HfSiC2 (P63mc) was studied in r2SCAN meta-GGA, where its CBM effective mass equals 0.34 m0.

Within PBE+D3(BJ), W3HfSe6Te2 (P3m1) is found to have a DOS within ~0.4 eV of EF of 0.143 states/eV per atom.

Within SevenNet-0 (machine-learned potential), YAgOS (R3m) is found to have a G_VRH of 18.07 GPa, a VRH Young's modulus of 50.05 GPa, an elastic tensor component C11 of 137.3 GPa, an elastic tensor component C12 of 72.11 GPa, an elastic tensor component C13 of 53.97 GPa and an elastic tensor component C33 of 71.24 GPa.

Within LAK, ZrNbB4 (P6/mmm) is found to have an enthalpy of formation of -0.86 eV per atom.

HfTiSi2C4 (P3m1) (biaxially strained by +1.5% in the (0001) plane) was studied in DFT (PBE), where its strain energy equals 5.560 meV/atom and its mean in-plane stress σ∥ (positive = tensile) equals 4.947 GPa.

Within SevenNet-l3i5 (machine-learned potential), Hf4CN3 (Pm-3m) is found to have a volume of 11.9 A^3/atom.

Within HSEsol, In2VPO8 (Amm2) (biaxially strained by +3.6% in the (001) plane) is found to have a calculated E_gap of 4.27 eV.

Within PET-MAD-S 1.6 (machine-learned potential), NaCuHfN2 (P-4m2) is found to have an elastic tensor component C44 of 7.01 GPa, a Hill-averaged Poisson ratio of 0.329, a speed of sound (longitudinal, polycrystalline) of 4.185 km/s, a shear sound speed (polycrystalline) of 2.112 km/s and a ΘD (elastic) of 282.6 K.

GeSiN2O (Cm) (+3% biaxial strain in the (001) plane, other dimensions held) was studied in HSE06@PBE, where its calculated direct band gap equals 4.923 eV.

ZnCu2 (I4/mmm) (biaxially strained by -1% in the (001) plane) was studied in revPBE, where its volume equals 13.0 A^3/atom.

Within PBE+D3(BJ), wurtzite germanium carbide (P63mc) (wurtzite input cell) is found to have a volume of 11.9 A^3/atom.

VRuSi (P31m) was studied in PET-OMat-S (machine-learned potential) (remark: doubtful), where its G_VRH equals 81.10 GPa, its VRH Young's modulus equals 215.0 GPa, its Hill-averaged Poisson ratio equals 0.325, its speed of sound (longitudinal, polycrystalline) equals 6.556 km/s, its shear sound speed (polycrystalline) equals 3.336 km/s and its ΘD (elastic) equals 465.4 K.

In experiments on Cu3Se2 (P-421m), the volume is 17.56 Å³/atom (diffraction). Cu3Se2 (P4mm) was studied in DFT (PBEsol), where its volume equals 16.2 A^3/atom.

Within GW (G0W0 from PBE), CdHgS2 (P-4m2) (-0.75% biaxial strain in the (001) plane) is found to have a calculated direct band gap of 0.715 eV.

Within DFT (PBEsol), Pd4Se (P-421c) (+1% uniaxial strain along [001]) is found to have a DOS within ~0.2 eV of EF of 0.458 states/eV per atom, a strain energy of 0.326 meV/atom and a uniaxial stress σ (positive in tension) of 0.780 GPa.

L10 CoNi (at 15 GPa) was studied in DFT (PBEsol), where its lowest optical phonon frequency at Γ (imaginary shown as negative) equals 227.2 1/cm.

Within r2SCAN meta-GGA, a two-dimensional crystal of NbSSe (in-plane strain: -0.5%, biaxial) is found to have a DOS within ~0.2 eV of EF of 0.905 states/eV per atom.

Within HSE06@PBE, Ba2PTaO6 (Fm-3m) is found to have a calculated direct band gap of 3.091 eV.

half-Heusler LiMgP (-0.5% axial strain in the [110] direction) was studied in DFT (PBEsol) (remark: without LO-TO splitting), where its highest-frequency Γ mode without LO–TO splitting equals 352 1/cm.

Within LDA (VWN), MoFe2B4 (Immm) (-0.75% uniaxial strain along [001]) is found to have a magnetic moment of 0.18 μB per atom.

Measurements on CsVMo2O8 (P-3m1) find a volume of 18.45 Å³/atom (diffraction). CsVMo2O8 (P-3m1) was studied in PET-OMat-S (machine-learned potential), where its volume equals 20.1 A^3/atom.

Fe2CoNiB4 (Pm) (biaxially strained by -1% in the (100) plane) was studied in DFT (PBE), where its calculated E_gap equals 0.00 eV.

CdSnO2 (P4/nmm) was studied in revPBE+D3, where its volume equals 16.2 A^3/atom.

TiTa8AlC6 (P-6m2) was studied in PET-OMat-S (machine-learned potential), where its lowest optical phonon frequency at Γ (imaginary shown as negative) equals 30.71 1/cm.

FeTiSbO6 (P42nm) was studied in r2SCAN meta-GGA, where its magnetic moment equals 0.00 μB per atom.

silver fluorosilicate (Fm-3m) was studied in SevenNet-0 (machine-learned potential), where its volume equals 13.6 A^3/atom.

A sheet of GaSe (-1.2% biaxial strain in its plane) was studied in DFT (PBE), where its E_vac − E_CBM equals 3.79 eV.

cubic Ag2O (Pn-3m) (-2.4% biaxial strain in the (001) plane, other dimensions held) was studied in DFT (PBEsol), where its strain energy equals 12.03 meV/atom and its mean in-plane stress σ∥ (positive = tensile) equals -5.008 GPa.

LiPt3 (Pm-3m) was studied in DFT (PBEsol), where its volume equals 14.0 A^3/atom.

InBAsBi (R3m) (at the lattice parameters of InBAsSb) was studied in DFT (PBE), where its calculated E_gap equals 0.00 eV.

Ga3AlAs4 (I-42m) (biaxially strained by +1% in the (100) plane) was studied in DFT (PBEsol), where its lowest optical phonon frequency at Γ (imaginary shown as negative) equals 75.80 1/cm.

Within DFT-LDA, NbW (Cmmm) is found to have a volume of 16.2 A^3/atom.